| Formula | Space group | System | Functional | Remark | Result | observed |
|---|---|---|---|---|---|---|
| TaTiZn₄ | Pmmm | in the unit cell of ZrTiZn₄ | r2SCAN | - | electronic DOS in a window of about ±0.2 eV centered on the Fermi energy 0.559 states/eV per atom; ħω_p (directional average) 3.152 eV; (ρλ)_avg over directions 17.62 10⁻¹⁶ Ω m² | - |
| Al₂RuCu | Fm-3m | - | BEEF-vdW | - | electronic DOS in a window of about ±0.2 eV centered on the Fermi energy 0.415 states/eV per atom; average electron speed at the Fermi level 6.718 10⁵ m/s; G_VRH 52.67 GPa; Young's modulus (Voigt–Reuss–Hill average) 142.1 GPa; C11 181.4 GPa; C12 144.4 GPa | - |
| ScTiRe₄ | F-43m | in the unit cell of ScTiMn₄ | r2SCAN | - | electronic DOS in a window of about ±0.2 eV centered on the Fermi energy 0.758 states/eV per atom | - |
| ScRhNi₂ | P4/mmm | - | MS-B86bl | - | electronic DOS in a window of about ±0.2 eV centered on the Fermi energy 0.749 states/eV per atom; average electron speed at the Fermi level 3.488 10⁵ m/s; spin polarization near the Fermi level -21.96 %; largest atomic spin magnetic moment 0.483 Bohr magnetons | - |
| SrBaCu₂As₂ | P-3m1 | - | r2SCAN | - | electronic DOS in a window of about ±0.2 eV centered on the Fermi energy 0.096 states/eV per atom | - |
| Ti₂WB₂ | P4/mbm | - | PBEsol | - | electronic DOS in a window of about ±0.2 eV centered on the Fermi energy 0.453 states/eV per atom; G_VRH 177.0 GPa; Young's modulus (Voigt–Reuss–Hill average) 427.8 GPa; C11 504.1 GPa; C12 130.3 GPa; C13 131.3 GPa | - |
| D019 Fe3Ga | P63/mmc | +0.8% biaxial strain in the (10-10) plane | MS-B86bl | - | electronic DOS in a window of about ±0.2 eV centered on the Fermi energy 0.564 states/eV per atom; spin polarization near the Fermi level -43.38 %; largest atomic spin magnetic moment 2.405 Bohr magnetons; strain energy per atom 1.315 meV atom⁻¹; mean in-plane normal stress in the tension-positive convention 2.323 GPa | unstrained Fe3Ga (Fm-3m): ordered moment = 1.7 μB (for Fe) |
| RhPd | P4/mmm | in the unit cell of RhNi | LDA | - | electronic DOS in a window of about ±0.2 eV centered on the Fermi energy 1.221 states/eV per atom; average electron speed at the Fermi level 4.716 10⁵ m/s; ħω_p (directional average) 9.698 eV; in-plane Drude plasma frequency 9.653 eV; Drude ħω_p (c-axis component) 9.788 eV; (ρλ)_avg over directions 3.405 10⁻¹⁶ Ω m² | - |
| rutile ruthenium dioxide | - | under uniaxial strain of +1.5% in the [100] direction | HSE12s | - | electronic DOS in a window of about ±0.2 eV centered on the Fermi energy 0.128 states/eV per atom; strain energy per atom 1.126 meV atom⁻¹; applied uniaxial stress (σ > 0 for tension) 2.408 GPa | - |
| Heusler FeCo₂Ga | - | (001) plane strained biaxially by +1.6% | PBEsol | - | electronic DOS in a window of about ±0.2 eV centered on the Fermi energy 0.296 states/eV per atom; average electron speed at the Fermi level 5.750 10⁵ m/s; spin polarization near the Fermi level 49.04 %; largest atomic spin magnetic moment 2.775 Bohr magnetons; strain energy per atom 4.229 meV atom⁻¹; mean in-plane normal stress in the tension-positive convention 3.771 GPa | - |
| LaPt₂Cu₂ | P4/mmm | - | PBEsol+SOC | - | electronic DOS in a window of about ±0.2 eV centered on the Fermi energy 0.422 states/eV per atom | - |
| TiPd₂Zn | I4/mmm | - | r²SCAN-L | - | electronic DOS in a window of about ±0.2 eV centered on the Fermi energy 0.786 states/eV per atom; average electron speed at the Fermi level 1.556 10⁵ m/s | - |
| Ba₂Au₄ZnGaIn₂ | C222 | (001) plane strained biaxially by +2% | r2SCAN | doubtful | electronic DOS in a window of about ±0.2 eV centered on the Fermi energy 0.511 states/eV per atom | - |
| In₅N₃As₂ | R-3m | - | PBEsol | - | electronic DOS in a window of about ±0.2 eV centered on the Fermi energy 0.277 states/eV per atom | - |
| TiZn2Si | P4/mmm | -2% biaxial strain in the (001) plane | PBEsol | - | electronic DOS in a window of about ±0.2 eV centered on the Fermi energy 0.332 states/eV per atom; average electron speed at the Fermi level 5.889 10⁵ m/s; strain energy per atom 10.51 meV atom⁻¹; mean in-plane normal stress in the tension-positive convention -6.097 GPa | - |
| CdAl₂ | Fm-3m | - | LDA (VWN) | - | electronic DOS in a window of about ±0.2 eV centered on the Fermi energy 0.335 states/eV per atom; average electron speed at the Fermi level 10.75 10⁵ m/s | - |
| VRu2Ga | Fm-3m | - | HSE06 | - | electronic DOS in a window of about ±0.2 eV centered on the Fermi energy 0.021 states/eV per atom | - |
| NbMoS₂Se₂ | P-6m2 | - | HSE06 | - | electronic DOS in a window of about ±0.2 eV centered on the Fermi energy 0.425 states/eV per atom | - |
| ZnNbCu₄ | F-43m | - | r2SCAN | - | electronic DOS in a window of about ±0.2 eV centered on the Fermi energy 0.763 states/eV per atom | - |
| Cu₆In₂N | Fm-3m | - | r²SCAN+D3(BJ) | doubtful | electronic DOS in a window of about ±0.2 eV centered on the Fermi energy 0.458 states/eV per atom | - |
| HfAgZn₂ | Fm-3m | - | PBEsol+SOC | - | electronic DOS in a window of about ±0.2 eV centered on the Fermi energy 0.469 states/eV per atom; average electron speed at the Fermi level 5.092 10⁵ m/s; G_VRH 40.68 GPa; Young's modulus (Voigt–Reuss–Hill average) 109.9 GPa; C11 151.3 GPa; C12 108.7 GPa | - |
| BaSr | Pm-3m | - | SCAN | - | electronic DOS in a window of about ±0.2 eV centered on the Fermi energy 1.415 states/eV per atom; average electron speed at the Fermi level 2.723 10⁵ m/s | - |
| La₂NiZn | Amm2 | (001) plane strained biaxially by +3% | MS0 | - | electronic DOS in a window of about ±0.2 eV centered on the Fermi energy 0.917 states/eV per atom; average electron speed at the Fermi level 2.474 10⁵ m/s | - |
| Sb4AlNAs4 | I-4 | -0.5% uniaxial strain along [110] | LDA | - | electronic DOS in a window of about ±0.2 eV centered on the Fermi energy 0.151 states/eV per atom | - |